Formula & Symmetry & Case & Theory & Result & experiment \\
\hline
Na$_{6}$PBi & P-6m2 & neutral sodium-site vacancy (3-fold site), 24-atom cell & mBJ & highest spin moment of any atom 0.159 Bohr magnetons & - \\
Hf3S2Se2Te2 & C2/m & - & rev-vdW-DF2 & average interlayer spacing 6.561 angstrom & - \\
Ge$_{3}$Si$_{13}$ & Pm & neutral germanium-on-silicon antisite defect (site 12 of 13), 32-atom cell & PBE & mean outward NN displacement Δr around the defect 0.037 angstrom; maximum host-atom displacement 0.043 angstrom & - \\
YSc$_{2}$N$_{3}$ & Immm & (010) surface, 6.9 Å film & PBEsol & ionization potential (IP) 3.36 eV & - \\
Sn$_{2}$PtS$_{3}$Se$_{3}$ & - & neutral sulfur-site vacancy (site 1 of 3) in a sheet, 27-atom cell & PBE & height difference Δz between the highest and lowest atoms 3.254 angstrom; mean outward NN displacement Δr around the defect 0.094 angstrom; maximum host-atom displacement 0.204 angstrom & - \\
Na3As-type trisodium antimonide & - & - & PBE & a-axis lattice constant 5.364 angstrom; c-axis lattice parameter 9.540 angstrom & a = 5.366 Å \\
ZrTe2 & P-3m1 & sheet, 5 layers & PBE+D3(BJ) & cleavage energy E$_{cl}$ 0.62 J m⁻² & - \\
SnGe$_{5}$Si$_{2}$ & P3m1 & arsenic at the tin position, 1 in 4 & vdW-DF-cx & density of states within about 0.4 eV of the Fermi energy 0.126 states/eV per atom & - \\